crystal, symmetry, case, expt., theory, remark, mean atomic volume [A^3/atom]
ordered Ga0.75Al0.25N, No. 26, -, -, GFN1-xTB (tight binding), -, 12.8
Al3 N1 O3, No. 166, +2% uniaxial strain parallel to [0001], -, PBEsol, -, 9.3
Co1 Fe2 Mn2 Ni3, No. 99, 10 GPa, -, SevenNet-0 (machine-learned potential), -, 10.3
Ba2 Bi1 O6 Ta1, No. 38, -, -, PBEsol, -, 16.7
Fe7 Pd1, No. 65, +1% uniaxial strain parallel to [100], -, CHGNet 0.3.0 (machine-learned potential), -, 12.3
Co1 Ga5 Y1, No. 123, -, -, PET-OMAD-S (machine-learned potential), -, 16.6
Co1 Cr1 Fe1 Ni1, No. 25, -, -, MACE-MPA-0 (machine-learned potential), -, 11.2
OsTcO6, P4/mmm, +0.5% uniaxial strain along [001], -, PBEsol, -, 13.0
fluorite SiO2, -, -, SiO2 (P3121): volume 12.56 Å³/atom (diffraction), PBE+D3(BJ), -, 7.9
C3 N5 Nb8, No. 47, -, -, PBE, -, 11.0
KScTi2O6, Amm2, -, -, SevenNet-l3i5 (machine-learned potential), -, 12.4
Ge1 Mg1 S6 Y2, No. 187, 8 GPa, -, LDA, -, 20.4
Ta1 Ti1, No. 65, -, -, PET-MAD-S 1.6 (machine-learned potential), doubtful: it relaxed to a cell whose proportions differ from the given one's by over 8%, 17.6
Hf2 Mo1 N4 Ti1, No. 160, (11-20)-plane biaxial strain: +0.75%, -, PET-OMAD-S (machine-learned potential), -, 10.6
Ge1 Pb2 S1 Te2, No. 156, -, -, PBEsol, -, 28.2
Co1 Pt1 Si4, No. 166, -, -, r2SCAN, -, 14.2
CsCl-type PdMn, -, (110)-plane biaxial strain: +1.5%, unstrained PdMn (Pm-3m): volume 15.63 Å³/atom (diffraction), LDA, -, 13.8
Zr2GeSiO8, I-4m2, -, -, PBE, -, 11.7
C1 Ge3 Si3 Sn1, No. 38, -2% uniaxial strain parallel to [010], -, PET-OMat-S (machine-learned potential), -, 19.1
Na3AsS4, P-43m, -, -, PBEsol, -, 39.8
tetragonal BaTiO3, P4mm, +0.5% uniaxial strain along [100], unstrained BaTiO3 (P4mm): volume 12.86 Å³/atom (diffraction), PBE, -, 13.4
Ge1 O8 Ti1 Zr2, No. 8, -, -, r2SCAN, -, 13.1
D019 Ti3Al, -, -, "volume 16.72 Å³/atom (300 K, diffraction)", PBEsol, -, 16.1
In1 O8 P1 Si2, No. 119, -, -, PET-MAD-S 1.6 (machine-learned potential), -, 9.6
monoclinic HfO2, -, -, volume 11.53 Å³/atom (diffraction), r2SCAN+D3(BJ)-ATM, -, 11.5
Mo1 N1, No. 194, (10-10)-plane biaxial strain: -0.8%, unstrained Mo1 N1 (P63mc): volume 10.01 Å³/atom (diffraction), PET-OMat-S (machine-learned potential), -, 10.0
Co1 Si1, No. 194, -, -, SevenNet-l3i5 (machine-learned potential), -, 15.2
Al6 As1 P4 Sb1, No. 8, -, -, PBE, -, 22.7
NbNiSi, F-43m, -, -, MACE-MPA-0 (machine-learned potential), -, 15.1
Ba1 Cr1 N1 O5, No. 8, -, -, PBE+U, -, 16.5
SnC2Si9, P3, +2% biaxial strain in the (0001) plane, -, PBE, -, 18.1
wurtzite CdTe, P63mc, -, CdTe (F-43m): volume 34.01 Å³/atom (diffraction), PET-OMAD-S+D3(BJ) (machine-learned potential), -, 33.0